First-principles data

formula  symmetry  system  measured  method  result
tetragonal MnFeCo₂  P4/mmm  -  -  r²SCAN, from the Fermi surface  average plasma frequency 4.44 eV
(001) monoclinic AgPt₂SeS₂ surface  C2/m  -  -  r²SCAN+rVV10  surface formation energy 0.47 J/m2
hexagonal calcium oxide (CaO)  P6₃/mmc  (101̄0)-oriented surface  -  r2SCAN  ionisation energy 2.89 eV
trigonal ordered Hg₀.₅Cd₀.₅S  P3m1  -  -  r²SCAN+rVV10  mass density 6.18 g/cm3; decomposition energy ΔEd (compound minus competing phases) 25 meV atom⁻¹; cohesion energy 2.55 eV per atom
trigonal Ti₂AgC  P3̄m1  -  -  r2SCAN  enthalpy of formation -0.55 eV per atom
trigonal Si₂AsPCl₂  P3  -  -  r2SCAN  magnetic moment 0.00 μ_B/atom
rhombohedral cadmium tin arsenide (CdSnAs₂)  R3m  -  CdSnAs2 (chalcopyrite, I-42d): density 5.72 g/cm³  r²SCAN+rVV10  mass density 5.60 g/cm3; decomposition energy ΔEd (compound minus competing phases) 68 meV atom⁻¹; cohesion energy 2.84 eV per atom; DOS at EF 0.12 per eV per atom
orthorhombic tantalum digermanide (TaGe₂)  Fddd  -  TaGe2 (CrSi2 type, P6222): density 11.28 g/cm³ (pycnometric)  r2SCAN  mass density 11.15 g/cm3; decomposition energy ΔEd (compound minus competing phases) 73 meV atom⁻¹; cohesion energy 5.39 eV per atom; DOS at EF 0.32 per eV per atom
MgCdAlSi2N5  P1  -  -  HSE06  calculated band gap Eg 3.90 eV
zinc silicate phase IV  -  -  -  G0W0@r²SCAN  calculated direct–fundamental quasiparticle gap difference (G₀W₀, electron–hole interaction neglected) 0.00 eV
rhombohedral Li₃InO₃  R3̄  -  -  r²SCAN+rVV10  bulk modulus B0 108 GPa
rhombohedral ordered Ca₃Zr₃.₅Ti₀.₅B₇O₂₁  R3̄  -  -  r2SCAN  bulk modulus B0 125 GPa
cubic Th₃Rh₃Sb₄  I4̄3d  -  -  r2SCAN  cell volume per atom 23.7 Å^3/atom
trigonal Cd₄Ta₂O₉  P3̄c1  -  -  r2SCAN  bulk modulus B0 152 GPa
orthorhombic La₅Sc  Cmcm  -  -  LDA  shear modulus of elasticity 22 GPa; Young's modulus 53 GPa
monoclinic Se₄S  C2  -  -  r2SCAN  mass density 4.00 g/cm3; decomposition energy ΔEd (compound minus competing phases) 13 meV atom⁻¹; cohesion energy 2.60 eV per atom
(100) orthorhombic LiSb₃O₈ surface  Immm  -  -  r2SCAN  ionisation energy 8.05 eV
orthorhombic LuAP  -  -  -  an optimally tuned hybrid with spin-orbit coupling  calculated band gap Eg 8.89 eV
tetragonal Ba₄Bi₂O  I4mm  -  -  HSE06  calculated band gap Eg 1.11 eV
trigonal NaSc₆N₂  P3̄m1  -  -  r²SCAN, with faces that a learned potential relaxed and DFT didn't  formation energy of a 5 nm nanoparticle from MLIP-relaxed slabs (no DFT relaxation) -0.770 eV per atom
(111) orthorhombic Fe₅AlB₄ surface  Pmmm  -  -  r2SCAN  work function φ 4.91 eV
monoclinic ordered MgGe₀.₅Si₀.₅N₂  Pc  -  -  r2SCAN  magnetic moment 0.00 μ_B/atom
orthorhombic magnesium nitride (Mg₃N₂)  Amm2  -  Mg3N2 (Ia-3): band gap 2.8 eV  r2SCAN  calculated band gap Eg 0.71 eV
monoclinic Sr₁₂GdBi₁₀Cu₁₂ScS₃₆  Pm  -  -  HSE06  calculated band gap Eg 2.35 eV
orthorhombic NaGaTe₂  Fdd2  -  -  r²SCAN+rVV10  cell volume per atom 31.3 Å^3/atom
tetragonal KCu₂AsS₄  I4̄2m  -  -  r²SCAN+rVV10  calculated smallest direct gap 0.92 eV
CdI2-type hafnium disulfide  -  start: r²SCAN, carriers: electrons  -  G0W0@r²SCAN, with spin-orbit coupling where it matters, averaged at 300 K, over all directions  average electron effective mass (G0W0) 0.65 m0
tetragonal BeSi₂As₂  I4̄m2  -  -  r2SCAN  magnetic moment 0.00 μ_B/atom
Hg2Zn3GeP2Se4  P-4m2  -  -  HSE06  calculated band gap Eg 0.52 eV
tetragonal Al₂WO₆  P4₂/mnm  -  -  r2SCAN  enthalpy of formation -2.85 eV per atom
RbCuGaSb2O8  P42/m  -  -  HSE06  calculated band gap Eg 2.90 eV
rhombohedral Tm₂Rh₃Ge  R3̄m  -  -  r2SCAN  enthalpy of formation -1.00 eV per atom